Computed values

At the vdW-DF-C09 level, LaRhAu₂ (space group I4/mmm) shows an elastic tensor component C13 of 108.0 GPa, an elastic tensor component C33 of 201.4 GPa, an elastic tensor component C44 of 60.07 GPa and an isotropic Poisson ratio (VRH) of 0.355.

At the DFT-LDA level, Zr₂Ag₂AlGa (space group P-6m2) shows an electronic density of states near the Fermi level (within about 0.4 eV) of 0.650 states/eV per atom.

At the r2SCAN meta-GGA level, LaCdGa₂Al (space group I-4m2) shows a c-axis resistivity–mean free path product of 19.30 10⁻¹⁶ Ω m².

According to WC, cubic Rb₂SiF₆ has a calculated minimum direct band gap of 7.588 eV.

At the EV93 level, Cs4AuCuAs2 (space group C2/m) (+1.5% uniaxial strain along [100]) shows a calculated minimum direct band gap of 1.259 eV.

At the DFT (PBEsol) level, Cd₂AlBiO₆ (space group R3) shows a conduction-band effective mass of 0.18 m₀.

According to DFT (PBEsol), Na₃LiSr₂O₄ (space group Cm) has a transverse sound velocity v_t of the polycrystalline aggregate of 3.327 km/s and a Θ_D (elastic) of 450.7 K.

At the PBEsol+DMFT level, PdSnSe₂ (space group R-3m) shows a max. long-lived d moment (PM state) of 0.098 Bohr magnetons, a highest instantaneous on-site magnetic moment of the d electrons of 0.848 Bohr magnetons and a quasiparticle mass enhancement factor m*/m_b of 1.105.

At the B1WC level, Lu₂CrO₆ (space group I-42m) (in the Lu₂MoO₆ lattice) shows a calculated minimum direct band gap of 3.882 eV.

At the r2SCAN meta-GGA level, Cu₂Co₂PtNi (space group P4/mmm) shows a magnetization M of 0.7 μ_B/atom.

According to DFT-LDA, CsLiSe (space group P4/nmm) has a Θ_D (elastic) of 198.5 K.

At the HSE06 hybrid DFT level, RbCa2Cl5 (space group Immm) (+3.6% shear strain between [010] and [100]) shows a wavenumber of the lowest-lying optical phonon at the Brillouin zone centre (negative if imaginary) of 31.17 cm⁻¹.

At the DFT (PBEsol) level, CdZn₃STe₃ (space group Amm2) shows an enthalpy of formation of -0.5 eV/atom.

According to r2SCAN meta-GGA, Al₅N₄As (space group I-4m2) has a volume of 12 Å³ per atom.

According to r2SCAN+D3(BJ), rhombohedral Bi₂Te₃ has a volume of 35 Å³ per atom. In the lab, it shows a volume of 33.87 Å³/atom (diffraction).

According to DFT-LDA, As₃P (space group P-3m1) (remark: doubtful: it relaxed to a cell whose proportions differ from the given one's by over 8%) has a volume of 21 Å³ per atom.

According to r2SCAN meta-GGA, Fe₂CoGe (space group P4/mmm) (biaxial ε_∥ = +1%, (100) plane) has an electronic density of states near the Fermi level (within about 0.2 eV) of 0.627 states/eV per atom, an avg. Fermi velocity v_F of 4.299 10⁵ m/s, a near-E_F spin polarization of -45.39 %, a maximum local spin moment of 2.921 Bohr magnetons, an energy relative to the unstrained structure of 1.421 meV per atom and a ⟨σ_∥⟩ (tension positive) of 1.714 GPa.

At the HSE06 hybrid DFT level, Ga₄AlN₄As (space group I-4m2) shows an electronic density of states near the Fermi level (within about 0.2 eV) of 0.053 states/eV per atom.

According to TASK, Ni₂SiO₄ spinel (biaxial ε_∥ = -1.6%, (110) plane) has a magnetization M of 0.6 μ_B/atom.

At the r2SCAN meta-GGA level, Pb₂HgSnSe₄ (space group P2/m) shows a mean distance d_avg of the 6 nearest atoms from the Hg site of 2.948 Å.

According to LMBJ, HfSn₂GeO₈ (space group Cmm2) has a conduction-band effective mass of 0.38 m₀.

According to DD-r2SCANH, SrCaW2O8 (space group I-4) has a calculated E_g of 7.3 eV.

According to HSE06 hybrid DFT, W₂Co₃Cu (space group R-3m) (remark: doubtful: the cells may be in different spin or electronic states, so their differences needn't come from the stated change) has a wavenumber of the lowest-lying optical phonon at the Brillouin zone centre (negative if imaginary) of 109.4 cm⁻¹.

At the HSE06 hybrid DFT level, InGaAl₃Sb₅ (space group Imm2) shows a volume of 30 Å³ per atom.